DFT results

[B3LYP] rhombohedral aluminium carbide (11-20) surface, 6.6 Å film: theoretical band gap = 2.68 eV; vs expt.: bulk Al4C3 (R-3m): band gap = 2.3 eV (single crystal, optical absorption)
[HSE06@PBE] PAsO4 [Pnma, #62], ultrathin sheet, 2 layers: theoretical smallest direct gap = 5.966 eV
[PBEsol] TiTaSi4 (110) surface [F222, #22], 8.3 Å film: density of states within about 0.2 eV of the Fermi level = 0.543 states/eV per atom
[PBE] hexagonal trisodium antimonide [P63/mmc, #194], Pb-for-Na substitution (Pb(Na)) (11-fold site), 1 in 18: lattice constant a = 5.385 Å, lattice constant c = 9.555 Å, mean distance from the doped site to its 11 nearest neighbours = 3.469 Å, change in volume per atom = 1.027 %
[PBEsol] rock-salt CsF [Fm-3m], neutral Cs vacancy, 32-atom cell, F-rich: formation energy = 0.00 eV
[vdW-DF-C09] Hf2Ga [I4/mcm, #140], neutral Ga interstitial (Ga(i)), 24-atom cell: density of states within about 0.4 eV of the Fermi level = 0.782 states/eV per atom
[r²SCAN] Cu3Al4 [C2/m, #12]: volume = 13.7 Å³ per atom
[rev-vdW-DF2] 4Hc-tantalum(IV) selenide, ultrathin sheet, 1 layer: work function = 5.54 eV; vs expt.: TaSe2 (P63/mmc): work function = 5.5 eV (film, 4 layers, in-situ ultraviolet photoemission)
[PET-OMAD-S (machine-learned potential)] lead zirconium oxide [P4mm, #99]: volume = 14.4 Å³ per atom; vs expt.: PbZrO3 (Pbam): volume = 14.27 Å³/atom (100 K, diffraction)
[optB88-vdW] ordered W0.5Mo0.5SSe [P3m1, #156], neutral W vacancy (V(W)) (next to 6 Se), 36-atom cell: theoretical gap between filled and empty levels = 0.000 eV
[HSE06@PBE] ordered In0.5Al0.5P0.5As0.5 (11-20) surface [P3m1, #156], 6.2 Å film: theoretical band gap = 1.61 eV
[PBE] Pt2NiCuAl4 [Amm2, #38]: theoretical band gap = 0.00 eV
[LDA] WIrO4 [P-421m], (100) surface, 9.2 Å film: electron affinity = 5.46 eV
[r²SCAN] B1 zinc(II) oxide (001) surface, 12.8 Å film (remark: doubtful: it includes the strain energy of another functional's geometry): surface energy = 0.83 J/m²
[PBEsol] Mg2Ti3SnO10 [Cm, #8] (remark: doubtful: it includes the strain energy of another functional's geometry): energy of mixing from MgTi2O5 and MgSn2O5 in the Cmcm structure = 21.11 meV/atom
[PBE] InAl4Sb5 [Imm2]: longitudinal speed of sound in a polycrystal = 4.325 km/s, transverse speed of sound in a polycrystal = 2.466 km/s, elastic Debye temperature = 258.7 K
[PBE+D3(BJ)] ordered SnS1.25Te0.5Se0.25 [Pm, #6]: density = 5.317 g/cm³, mean distance to the nearest neighbour = 2.668 Å, lattice constant a = 6.597 Å, lattice constant b = 3.759 Å, lattice constant c = 12.21 Å, β of the conventional cell = 90.19 °
[PBEsol] ordered Sc0.5Al0.5N (010) surface [Cm, #8], 5.1 Å film: ionization energy = 4.26 eV
[r²SCAN] Ta3CrTe8, ultrathin sheet (remark: not the ground state): density of states within about 0.4 eV of the Fermi level = 0.410 states/eV per atom, spin polarisation near the Fermi level = 12.38 %, largest spin moment on one atom = 2.787 μB
[PBEsol] SrCd2P2 [C2/m, #12]: volume = 23.1 Å³ per atom
[PBEsol] zirconium mononitride (10-10) surface [P63/mmc, #194], 8.2 Å film: work function = 3.44 eV; vs expt.: ZrN (Fm-3m): work function = 3.9 eV
[EAM (force field)] CuNi3 [Pm-3m]: shear modulus (Hill average) = 74.68 GPa, Young's modulus (Hill average) = 196.8 GPa, energy of mixing from Cu and Ni in the Fm-3m structure = 21.25 meV/atom, Poisson's ratio (Hill average) = 0.317, longitudinal speed of sound in a polycrystal = 5.633 km/s, transverse speed of sound in a polycrystal = 2.914 km/s
[RPBE] NiFe [P-6m2], (11-20) surface, 7.4 Å film (remark: doubtful: it includes the strain energy of another functional's geometry): surface energy = 2.16 J/m²
[revPBE] metallic rhodium, slab model of the (111) surface, about 9 Å thick: work function = 4.97 eV
[MACE-MPA-0 (machine-learned potential)] ordered Cd0.4Hg0.6Se0.4Te0.6 [Imm2, #44]: volume = 34.4 Å³ per atom
[PBE] SiSn [Ama2], neutral H interstitial, 48-atom cell, Sn-rich (remark: doubtful: it includes the strain energy of another functional's geometry): formation energy = 0.49 eV
[AM05] A15 niobium stannide [Pm-3n, #223], Zn-for-Sn substitution (Zn(Sn)), 25% Zn: density of states within about 0.4 eV of the Fermi level = 1.253 states/eV per atom
[HSE06] Al2CTe (11-20) surface [R3m, #160], 5.4 Å film (remark: doubtful: the step to a band edge, which was taken from another method's bands, may not hold here): ionization energy = 4.79 eV
[PBEsol0] In2MoO6 (001) surface [P42/mnm, #136], 19.3 Å film: theoretical band gap = 3.09 eV
[LDA] tungsten disulphide, neutral S vacancy (V(S)) in a sheet, 36-atom cell: electron affinity = 4.67 eV
[r²SCAN] RuC2 (100) surface [Pmmn, #59], 3.8 Å film: work function = 4.77 eV
[PBE+D3(BJ)] dhcp Al [P63/mmc], (10-10) surface, 7.4 Å film: work function = 4.10 eV; vs expt.: Al (phase not stated): work function = 4.25 eV (vacuum work function)